Simulation summary

Experimentally, unstrained CsCdCl3 (P63/mmc) has an optical gap of 4.75 eV (optical absorption).
Q: What does LDA give for cubic perovskite cesium cadmium chloride (+2% biaxial strain in the (001) plane)?
A: The calculated minimum vertical band gap is 2.222 eV.

Q: What does GW (G₀W₀@PBE) give for Al₂GaPAs₂ (P3m1) (at 3 GPa)?
A: The calculated minimum vertical band gap is 2.554 eV.

Q: What does GW (G₀W₀@PBEsol) give for lanthanum yttrium oxide (P3m1)?
A: The calculated minimum vertical band gap is 6.281 eV.

Q: What does r2SCANh give for WTiO₅ (Pm) (+2% biaxial strain in the (001) plane)?
A: The calculated minimum vertical band gap is 2.450 eV.

Q: What does HSE06@PBE give for MgSrOS (R3m)?
A: The calculated minimum vertical band gap is 3.424 eV.

Task: estimate the HSE06 result for a 2D form of molybdenum disulphide.
Answer: calculated minimum vertical band gap 2.367 eV

Task: estimate the PBE result for In7AlP8 (P-42m).
Answer: calculated minimum vertical band gap 0.733 eV

As measured, unstrained LaNbO4 (monoclinic fergusonite, C2/c) has a band gap of 4.35 eV (powder, UV-vis diffuse reflectance).
Q: What does rVV10 give for lanthanum niobate (I4₁/a) (+1.5% biaxial strain in the (001) plane, other dimensions held)?
A: The calculated minimum vertical band gap is 4.135 eV.

Task: estimate the PBE result for HfTiO₄ (Cmmm) (on the lattice of GeHfO4).
Answer: calculated minimum vertical band gap 2.255 eV

Experiment gives unstrained Nb2O5 (orthorhombic T-phase, Pbam) a band gap of 3.42 eV (powder, UV-vis spectroscopy).
Task: estimate the GLLB-SC result for niobium(V) oxide (P2/m) (-3% uniaxial strain along [010]).
Answer: calculated minimum vertical band gap 4.636 eV

Q: What does r²SCAN give for Ag₂SeBr₆ (Fm3̄m)?
A: The calculated minimum vertical band gap is 1.520 eV.

Q: What does HSE06@PBE give for cubic cesium lead fluoride (Pm3̄m)?
A: The calculated minimum vertical band gap is 3.956 eV.